- Ta3TcS6 [P63/mcm], no spin: DFT-r2SCAN average volume per atom 18.0 Å^3/atom
- lithium dichromate (Li₂Cr₂O₇) [No. 12]: r2SCAN+rVV10 average volume per atom 14.0 Å^3/atom
- La₂Rh₂Al [No. 15]: DFT-r2SCAN average volume per atom 22.3 Å^3/atom
- KDyS₂ [No. 166]: DFT-HSE06 average volume per atom 25.9 Å^3/atom; vs lab value: volume = 25.68 Å³/atom (294 K, diffraction)
- KPt₂Ge [No. 140]: DFT-r2SCAN average volume per atom 27.1 Å^3/atom
- SrIr₂As₂ [No. 154]: r2SCAN+rVV10 average volume per atom 20.5 Å^3/atom
- Rb₅AsSe₄ [No. 4]: HSE06+D3 average volume per atom 35.8 Å^3/atom
- Ac₄Ga₂AsN₅ [No. 15]: r2SCAN+rVV10 average volume per atom 19.4 Å^3/atom
- RaMnO₃ [No. 194]: r2SCAN+U average volume per atom 14.5 Å^3/atom
- NiPtO₃ [No. 2]: r2SCAN+U average volume per atom 10.2 Å^3/atom
- Cs₇CuPt₄Br₈Cl₁₆ [No. 35]: HSEsol average volume per atom 31.3 Å^3/atom
- Sr₂LaCuNi₂Te₂O₁₂ [No. 4]: r2SCAN+U average volume per atom 12.7 Å^3/atom
- Pr₃SiBr₅ [No. 12]: r2SCAN+rVV10 average volume per atom 33.3 Å^3/atom
- KAl₃O₅ [No. 19]: DFT-r2SCAN average volume per atom 13.2 Å^3/atom
- potassium cadmium trichloride (KCdCl₃) [No. 62]: r2SCAN+rVV10 average volume per atom 25.1 Å^3/atom
- Ba24Co7O36(NO4) [P-4m2]: r2SCAN+U average volume per atom 17.1 Å^3/atom